Calculated properties

compound, space group, system, functional, remark, calculated band gap [eV], measured
hexagonal ReS4Ti, No. 187, P = 1 GPa, r2SCAN+rVV10, -, 0.00, -
trigonal MgO2Zn, No. 156, "biaxial ε∥ = -2.4%, (0001) plane", DFT (PBEsol), -, 1.24, Mg0.5Zn0.5O (alloy): band gap = 4.5 eV (film)
Li2ZnCdP2, P-4m2, "+2% uniaxial strain along [100], other dimensions held", HSE06@PBE, -, 1.60, -
rhombohedral LiNaNbO6Ta, No. 146, "biaxial ε∥ = -1.5%, (11-20) plane", revPBE, -, 3.04, -
orthorhombic Bi2Na2S3Se, No. 44, uniaxially strained by -1.2% along [010], HSE06@PBE, -, 1.08, -
AgCl, I41/amd, -, DFT-LDA, -, 1.94, AgCl (Fm-3m): band gap = 3.2 eV (298 K)
VPtNi, Pmmm, +3% biaxial strain in the (001) plane, DFT-LDA, -, 0.00, -
tetragonal GaLiSe2, No. 115, "Pm configuration, 67% heteroatomic pairs", hybrid DFT (HSE06), -, 2.35, "GaLiSe2 (Pna21): band gap = 3.66 eV (at 80 K, from the optical absorption edge, on a single crystal)"
monoclinic MoSe7TeW3, No. 8, under +2.25% shear between [001] and [010], PBE0, "doubtful: the k-points may have missed a band edge, or a crossing of bands", 2.02, -
orthorhombic OSn, No. 36, -, HSE06@PBE, -, 1.95, OSn (P4/nmm): band gap = 0.7 eV
γ-Ge3N4, No. 227, -, HSE06@PBE, -, 3.34, -
rhombohedral Ga3InO6, No. 148, "R-3 configuration, 12% heteroatomic pairs", HSE06@PBE, -, 3.75, (In0.25Ga0.75)2O3 (alloy): band gap = 4.55 eV (film)
trigonal Mo3S3Se5W, No. 156, "biaxial ε∥ = +1.6%, (0001) plane", HSE06@PBE, -, 0.76, -
monoclinic BeLiN, No. 14, -, HSEsol, -, 3.79, -
B3 OZn, -, "biaxial ε∥ = +1.5%, (111) plane", hybrid DFT (HSE06), -, 2.15, "unstrained OZn (zinc blende, F-43m): band gap = 3.27 eV"
monoclinic Al2As3Ga2Sb, No. 8, "+2.25% (010) biaxial strain, out-of-plane dimension fixed", HSE06@PBE, -, 0.75, -
BaSnF4, R-3m, on the lattice of SrSnF4, HSE06@PBE, -, 4.48, -
orthorhombic Ga2LiNaSe4, No. 20, -, HSE06@PBE, -, 2.82, -
trigonal Ag5HgO6Sb, No. 163, -, r2SCAN0, -, 1.56, -
NaCaP, P-62m, -, DFT-LDA, -, 1.21, -
tetragonal In2N5Sc3, No. 139, "+1.5% (001) biaxial strain, out-of-plane dimension fixed", hybrid DFT (HSE06), "doubtful: the k-points may have missed a band edge, or a crossing of bands", 1.46, -
orthorhombic S7SeZn8, No. 42, -, hybrid DFT (HSE06), -, 1.04, -
tetragonal Co3Mn3Sn2, No. 99, "+2.25% [100] uniaxial strain, lateral dimensions fixed", DFT (PBEsol), not the ground state, 0.00, -
cubic AgIn, No. 221, -, vdW-DF-C09, -, 0.00, -